Computed values

Within r2SCAN, RaSiO₃ (P1̄, No. 2) is found to have an atomic volume of 17.3 Å³ per atom.
Ti₄FeMgO₁₀ (Amm2, No. 38) was studied in r²SCAN+U, where its atomic volume equals 11.5 Å³ per atom.
Within r2SCAN, LuGaB₂O₆ (R3̄, No. 148) is found to have an atomic volume of 9.8 Å³ per atom.
Within r²SCAN+rVV10, ordered Pd₂Sn₀.₅Si₀.₅ (Pmc2₁, No. 26) is found to have an atomic volume of 15.7 Å³ per atom.
Within r2SCAN, Mn₃Se₂S₄ (P2₁/c, No. 14) is found to have an atomic volume of 19.7 Å³ per atom.
Cr₂Ta₂C₃ (R3̄m, No. 166) was studied in r2SCAN, where its atomic volume equals 11.2 Å³ per atom.
Within PBEsol, SnTc₂Ti₃ (P3̄m1, No. 164) is found to have an atomic volume of 15.6 Å³ per atom.
SrAs₂O₆ (P3̄1m, No. 162) was studied in r2SCAN, where its atomic volume equals 12.5 Å³ per atom.
CaC₂ (I4/mmm, No. 139) was studied in r2SCAN, where its atomic volume equals 15.9 Å³ per atom. In experiments on CaC2 (P-1), the volume is 16.32 Å³/atom (diffraction).
Within r²SCAN+rVV10, ordered Cd₀.₅Zn₀.₅Te₀.₂₅Se₀.₇₅ (C2, No. 5) is found to have an atomic volume of 26.6 Å³ per atom.
Within HSE06, Cu₅O₁₀As₂ (P1̄, No. 2) is found to have an atomic volume of 11.9 Å³ per atom.
Within r2SCAN, TlTi₆Sb (Amm2, No. 38) is found to have an atomic volume of 18.1 Å³ per atom.
Mn₂Li₄Si₃O₁₀ (C2/c, No. 15) was studied in r²SCAN+U, where its atomic volume equals 11.0 Å³ per atom.
Within r2SCAN, ScCuSeS (C2/m, No. 12) is found to have an atomic volume of 19.6 Å³ per atom.
Within r²SCAN+rVV10, SnSb₂Te₃ (P3m1, No. 156) is found to have an atomic volume of 32.1 Å³ per atom.
Sc2ZrN3 (P-3m1) was studied in r2SCAN, where its atomic volume equals 11.6 Å³ per atom.
Ga₂MgS₄ (I4̄, No. 82) was studied in r²SCAN+rVV10, where its atomic volume equals 21.8 Å³ per atom. In experiments on Ga2MgS4 (C2/c), the volume is 20.81 Å³/atom (diffraction).
Within r²SCAN+rVV10, SbSiSe (C2/m, No. 12) is found to have an atomic volume of 27.8 Å³ per atom.
Within r²SCAN+rVV10, Ge₂As₂Te₅ (P3̄m1, No. 164) is found to have an atomic volume of 27.3 Å³ per atom.
Within r2SCAN, CrLi₆H₈ (Fm3̄m, No. 225) is found to have an atomic volume of 8.8 Å³ per atom.
GaMn (R3̄m, No. 166) was studied in r2SCAN, where its atomic volume equals 14.6 Å³ per atom.
Within r2SCAN, SnNiSb (P2₁/c, No. 14) is found to have an atomic volume of 20.7 Å³ per atom.
Within PBEsol, CuCoMnGe₂ (Pmma, No. 51) is found to have an atomic volume of 12.8 Å³ per atom.
Within r2SCAN, Ru₃Mn (P6₃/mmc, No. 194) (without spin polarization) is found to have an atomic volume of 12.8 Å³ per atom.